Simulation summary

LDA gives FeIn2S4 (iron diindium tetrasulfide) [#227] (spins ferromagnetic) a net magnetic moment μ of 0.57 μB per atom.
HSE06 gives a 2D sheet of GeSe (germanium(II) selenide) a calculated bandgap energy of 1.55 eV.
r2SCAN gives HfWO5 [Pmn21] (+2% biaxial strain in the (100) plane) a volume of 14.6 Å3/atom.
PBEsol gives SiGe2N4 [#122] (-1% biaxial strain in the (001) plane) a unit-cell edge length a of 6.664 angstrom, a c lattice constant of 6.687 angstrom, a ρ of 5.131 g/cc, a mean nearest-neighbour distance of 1.770 angstrom, a shortest center-to-vertex distance in the N coordination polyhedron of 1.741 angstrom and a distance from nitrogen to the furthest atom in its first coordination sphere of 1.844 angstrom.
In the lab, La3Ni2O7 (Cmcm) shows an ordered moment of 0.66 μB (powder, for Ni, 4 K, muon spin rotation). PBE+U predicts that orthorhombic LNO327 [#63] has a maximum local spin moment of 1.590 μ_B.
In experiments on unstrained MoS2 (R3m), the volume is 17.73 Å³/atom (diffraction). PBE+D3(BJ) gives rhombohedral moly disulfide (+1.5% biaxial strain in the (0001) plane) a volume of 17.5 Å3/atom.
rSCAN predicts that ZrC (zirconium(IV) carbide) [#194] (started as NiAs type) has a DOS within ~0.2 eV of EF of 0.251 states/eV per atom, a Fermi velocity averaged over the Fermi surface of 4.367 10⁵ m/s and an energy relative to the rock-salt phase of 568.2 meV/atom.
HSE06@PBE predicts that ordered AlP0.25As0.75 [#25] (+0.75% biaxial strain in the (001) plane) has a calculated minimum direct energy gap of 2.037 eV.